We ran PBEsol on ordered In0.8Al0.2P0.6Sb0.4 (Imm2) (on the lattice of In4AlAs3Sb2) and found that its minimum optical phonon frequency ω_min at the Γ point (imaginary modes negative) is 36.64 cm^-1.
When magnesium hexafluorostannate (P312) is calculated with PBEsol, the minimum optical phonon frequency ω_min at the Γ point (imaginary modes negative) is 123.6 cm^-1, the average high-frequency dielectric constant is 2.217, the long-wavelength refractive index n∞ averaged over polarisation directions is 1.489 and the optical anisotropy Δn (ne − no) is 0.009.
We ran HSE06 on Ti3Ir2PtAl3 (P-62m) and found that its minimum optical phonon frequency ω_min at the Γ point (imaginary modes negative) is 98.39 cm^-1.
We ran HSE06 on CsAuMnTe2 (Cmme) (remark: not the ground state) and found that its minimum optical phonon frequency ω_min at the Γ point (imaginary modes negative) is 14.39 cm^-1.
We ran r²SCAN on SbNbO4 (Cmc21) (+0.8% biaxial strain in the (001) plane) and found that its minimum optical phonon frequency ω_min at the Γ point (imaginary modes negative) is 57.74 cm^-1.
When ordered In0.75Ga0.125Al0.125As (R3m) is calculated with PBEsol, the minimum optical phonon frequency ω_min at the Γ point (imaginary modes negative) is 23.13 cm^-1, the directionally averaged lattice thermal conductivity κL at 300 K is 12.75 W/m-K, the κL (⊥ c, 300 K) is 13.90 W/m-K, the c-axis lattice thermal conductivity at 300 K is 10.45 W/m-K and the average lattice thermal conductivity of the isotopically pure crystal at 300 K is 12.77 W/m-K.
When ZrCoZn (Cmcm) is calculated with PBEsol, the minimum optical phonon frequency ω_min at the Γ point (imaginary modes negative) is 132.3 cm^-1.
As measured, MoTe2 (P63/mmc) has a thermal conductivity of 19 W/(m K) (single crystal, in the basal plane, 300 K, beam-offset TDTR). We ran r2SCAN+rVV10 on alpha-molybdenum ditelluride and found that its minimum optical phonon frequency ω_min at the Γ point (imaginary modes negative) is 23.74 cm^-1, its directionally averaged lattice thermal conductivity κL at 300 K is 18.81 W/m-K, its κL (⊥ c, 300 K) is 27.00 W/m-K and its average lattice thermal conductivity of the isotopically pure crystal at 300 K is 20.16 W/m-K.